Simulation summary

Task: estimate the LDA+U result for Au substituting for Cu in CaCu2O4 [I41/a] (1 in 8).
Answer: theoretical largest gap near E_F 0.690 eV and theoretical gap between the highest occupied and lowest unoccupied levels 0.690 eV

Task: estimate the PBE0 result for Sr2HFCl2 [P-4m2].
Answer: theoretical largest gap near E_F 6.325 eV and theoretical gap between the highest occupied and lowest unoccupied levels 6.325 eV

As measured, As2GeZn (I-42d) has a band gap of 1.15 eV (chalcopyrite, at Γ).
Q: What does HSE06 hybrid DFT give for chalcopyrite As2GeZn [#122]?
A: The theoretical largest gap near E_F is 1.057 eV and the theoretical gap between the highest occupied and lowest unoccupied levels is 1.057 eV.

Task: estimate the DFT (PBEsol) result for NiRb2S2 [#71].
Answer: theoretical largest gap near E_F 0.588 eV and theoretical gap between the highest occupied and lowest unoccupied levels 0.588 eV

Experimentally, ZnSe0.5Te0.5 (alloy, F-43m) has a band gap of 2.3 eV.
Task: estimate the r2SCAN meta-GGA result for SeTeZn2 [#25].
Answer: theoretical largest gap near E_F 1.263 eV and theoretical gap between the highest occupied and lowest unoccupied levels 1.263 eV

Task: estimate the HSE06 hybrid DFT result for a Ta substitutional on vanadium in CsN2V [#227] (1 in 8).
Answer: theoretical largest gap near E_F 1.411 eV and theoretical gap between the highest occupied and lowest unoccupied levels 1.411 eV

Measurements on undoped CSi (15R, R3m) find a band gap of 3.0 eV (indirect).
Q: What does HSE06 hybrid DFT give for a Pt substitutional on Si (site 4 of 5) in 15R-CSi (1 in 35)?
A: The theoretical largest gap near E_F is 0.900 eV, the theoretical gap between the highest occupied and lowest unoccupied levels is 0.664 eV, the net μ_spin per cell is 2 μB and the maximum local spin moment is 0.650 μB.

As measured, O3SnZn (R3c) has a band gap of 3.4 eV.
Task: estimate the evGW0@r²SCAN result for LN-type O3SnZn.
Answer: theoretical largest gap near E_F 3.340 eV and theoretical gap between the highest occupied and lowest unoccupied levels 3.340 eV

Q: What does DFT (PBEsol) give for a Fe substitutional on Ge in scheelite-type GeO4Zr (1 in 8)?
A: The theoretical largest gap near E_F is 0.919 eV and the theoretical gap between the highest occupied and lowest unoccupied levels is 0.919 eV.

Task: estimate the HSE06 hybrid DFT result for Hg substituting for Cd (site 1 of 6) in Cd8S5SeTe2 [Pmm2] (1 in 16).
Answer: theoretical largest gap near E_F 1.240 eV and theoretical gap between the highest occupied and lowest unoccupied levels 1.240 eV

Task: estimate the HSE06+D3(BJ) result for a neutral C-on-N antisite in AgNCO [P21/m] (32-atom cell).
Answer: theoretical largest gap near E_F 1.806 eV, theoretical gap between the highest occupied and lowest unoccupied levels 1.409 eV, net μ_spin per cell 1 μB and maximum local spin moment 0.289 μB

When O2Si (phase not stated) is measured, the band gap is 9.0 eV (indirect).
Task: estimate the BLYP result for O2Si [#51].
Answer: theoretical largest gap near E_F 5.523 eV and theoretical gap between the highest occupied and lowest unoccupied levels 5.523 eV

Q: What does HSE06 hybrid DFT give for a Ge substitutional on Sb in I2PSbSr4 [#10] (1 in 4)?
A: The theoretical largest gap near E_F is 0.963 eV, the theoretical gap between the highest occupied and lowest unoccupied levels is 0.963 eV, the net μ_spin per cell is 1 μB and the maximum local spin moment is 0.463 μB.

Task: estimate the HSE06+D3(BJ) result for a Ge substitutional on Ga (site 2 of 8) in Ga8S3Se5 [#156] (1 in 24).
Answer: theoretical largest gap near E_F 0.638 eV, theoretical gap between the highest occupied and lowest unoccupied levels 0.243 eV and maximum local spin moment 0.155 μB

Task: estimate the DFT-LDA result for ZrSn2O6 [P-31m].
Answer: theoretical largest gap near E_F 3.171 eV and theoretical gap between the highest occupied and lowest unoccupied levels 3.171 eV

Measurements on undoped InO6SbSr2 (P21/c) find a band gap of 4.2 eV (powder, diffuse reflectance).
Task: estimate the DD-PBE0 result for a P substitutional on O (3-fold site) in InO6SbSr2 [#12] (1 in 18).
Answer: theoretical largest gap near E_F 2.285 eV, theoretical gap between the highest occupied and lowest unoccupied levels 2.285 eV, net μ_spin per cell 1 μB and maximum local spin moment 0.492 μB

Q: What does CAM-B3LYP give for a neutral Pb antisite on the Zn site in Pb3S5Zn2 [#12] (30-atom cell)?
A: The theoretical largest gap near E_F is 4.139 eV and the theoretical gap between the highest occupied and lowest unoccupied levels is 4.139 eV.

Task: estimate the HSE12 result for La4N2Se3 [C2/c].
Answer: theoretical largest gap near E_F 2.670 eV and theoretical gap between the highest occupied and lowest unoccupied levels 2.670 eV

Task: estimate the HSE06 hybrid DFT result for S substituting for O in FrBe2BO3F2 [R32] (1 in 12).
Answer: theoretical largest gap near E_F 5.666 eV and theoretical gap between the highest occupied and lowest unoccupied levels 5.666 eV

Q: What does DD-r²SCANH give for Ba2ZnUO6 [Fm-3m]?
A: The theoretical largest gap near E_F is 4.214 eV and the theoretical gap between the highest occupied and lowest unoccupied levels is 4.214 eV.

Experiment gives undoped BeO (wurtzite, P63mc) a band gap of 10.6 eV.
Task: estimate the WC result for a Cd substitutional on Be in wurtzite BeO (1 in 18).
Answer: theoretical largest gap near E_F 5.205 eV and theoretical gap between the highest occupied and lowest unoccupied levels 5.205 eV

Q: What does rVV10 give for GeNO2 [Pm]?
A: The theoretical largest gap near E_F is 2.939 eV and the theoretical gap between the highest occupied and lowest unoccupied levels is 2.939 eV.

Task: estimate the BEEF-vdW result for HgIn4P4S [R3m].
Answer: theoretical largest gap near E_F 0.454 eV and theoretical gap between the highest occupied and lowest unoccupied levels 0.454 eV

In the lab, undoped SeZn (wurtzite, P63mc) shows a band gap of 2.8 eV (300 K, direct).
Q: What does r2SCAN meta-GGA give for a Ru substitutional on Zn in wurtzite SeZn [#186] (1 in 18)?
A: The theoretical largest gap near E_F is 0.784 eV and the theoretical gap between the highest occupied and lowest unoccupied levels is 0.000 eV.